Experiment gives GaP (F-43m) a band gap of 2.24 eV (p-type). PBEsol predicts that the (110) face of zinc-blende gallium monophosphide (t$_{film}$ = 11.5 Å) has a computed band gap of 1.04 eV.
PW91 gives the (001) face of TiPtSi (#62) (t$_{film}$ = 14.8 Å) a vacuum work function of 3.95 eV.
LDA predicts that AgPtGa8 (C222) (remark: doubtful: it includes the strain energy of another functional's geometry) has a formation enthalpy of -0.12 eV per atom.
PBE predicts that the neutral Ba$_{Zr}$ defect in barium zirconium oxide (#65) ((110)-oriented, in-plane biaxial strain of +0.8%, supercell size 30 atoms) has a mean radial displacement of the defect's first coordination shell (positive outward) of 0.233 angstrom and a largest displacement of a host atom of 1.425 angstrom.
PBE predicts that ordered Ag$_5$PS$_4$I$_{1.5}$Cl$_{0.5}$ (#8) has a formation enthalpy of -0.23 eV per atom.
PBEsol predicts that the neutral Mo$_{W}$ defect in a sheet of WMo$_2$S$_6$ (36 atoms/cell) has a thickness between the outermost atoms of 3.123 angstrom, a mean radial displacement of the defect's first coordination shell (positive outward) of -0.002 angstrom and a largest displacement of a host atom of 0.005 angstrom.
PBE gives ordered Hf$_{0.25}$Zr$_{0.25}$Ti$_{0.5}$S$_2$ (#3) an average distance from Zr to its 6 nearest neighbors of 2.557 angstrom and an average distance from Hf to its 6 nearest neighbors of 2.540 angstrom.
Experiment gives Zr3Al (Pm-3m) a volume of 21.18 Å³/atom (diffraction). PBEsol gives D019 Zr$_3$Al an average volume per atom of 20.4 A^3/atom.
PBEsol gives the Cu$_{Co}$ defect (next to 4 Fe and 8 Ni) in MnFe$_2$Co$_4$Ni$_5$ (#47) (Cu doping level: 12.5%) an a-axis length of 3.475 angstrom, a unit cell dimension b of 3.515 angstrom, a c lattice constant of 10.42 angstrom, a ⟨d$_{NN}$⟩ (dopant site, 12-fold coordination) of 2.479 angstrom and a ΔV/V (per-atom volumes) of 0.363 %.
optB86b-vdW+U predicts that VNbO5 (Pmc21) (remark: doubtful) has a hole eff. mass (directional harmonic avg.) of 3.579 m0.
PBEsol predicts that the (100) face of ordered Zr$_{0.5}$Ti$_{0.5}$Si (#31) (t$_{film}$ = 3.7 Å) has a vacuum work function of 4.09 eV.
Experiment gives HfSiO4 (I41/amd) a volume of 10.73 Å³/atom (diffraction). PBEsol gives HfSiO4 (I41/amd) an average volume per atom of 10.7 A^3/atom.
LDA gives the (010) face of Cd$_2$ZnSeTe$_2$ (#44) (t$_{film}$ = 8.8 Å) a computed minimum direct band gap of 1.017 eV.
LDA gives the Mg$_{In}$ defect in ordered In$_{0.25}$Ga$_{0.75}$As (#215) (1 in every 4 substituted) a computed energy of the lowest unoccupied state relative to the highest occupied state of 0.000 eV.
PET-OMat-S (machine-learned potential) gives the Fe$_{Mg}$ defect in zinc-blende magnesium selenide (#216) (1 in every 27 substituted) a substitution energy of 2.68 eV.
PBE+D3(BJ) predicts that an atomically thin sheet of Bi$_3$Sb$_3$Se$_4$Te$_5$ (#8) (1 monolayer) (remark: doubtful) has an electron affinity of 4.39 eV.
PBE+D3(BJ) predicts that an atomically thin sheet of GaSBr (#59) (layer count 2) has a valence band maximum below the vacuum level of 6.37 eV.
LDA gives the (010) surface of CdSb (Pbca) (4.1 Å film) an electron affinity of 3.66 eV.
HSE06@PBE predicts that ordered Hf$_{0.5}$Zr$_{0.5}$GeO$_4$ (#82) has a computed widest band gap in the vicinity of the Fermi level of 5.896 eV and a computed energy of the lowest unoccupied state relative to the highest occupied state of 5.896 eV.
PBE gives the (11-20) face of YGa$_2$ (#191) (t$_{film}$ = 6.4 Å) a ⟨d$_{NN}$⟩ of 2.747 angstrom, an extent of the slab's atomic coordinates along the surface normal of 4.663 angstrom and a minimum atomic pair distance r$_{min}$ of 2.553 angstrom.
TPSS predicts that the neutral Ta$_{V}$ defect (site 1 of 3) in TaVN$_2$ (#143) (pure-element reservoirs, 36-atom supercell) (remark: doubtful: it includes the strain energy of another functional's geometry) has an energy of formation of -0.21 eV.
PBE predicts that the (101) face of YB$_2$C$_2$ (#127) (t$_{film}$ = 5.8 Å) (remark: doubtful: it includes the strain energy of another functional's geometry) has a γ$_{surf}$ of 2.01 J m-2.
LDA predicts that the P$_{O}$ defect (site 1 of 3) in a sheet of molybdic anhydride (P doping level: 4.17%) (remark: doubtful) has an electron affinity of 7.28 eV.
PW91 gives the Cl$_{S}$ defect (site 3 of 5) in Zn$_6$S$_5$Se (#156) (1 in every 20 substituted) (remark: doubtful: it includes the strain energy of another functional's geometry) a substitution energy of 1.37 eV.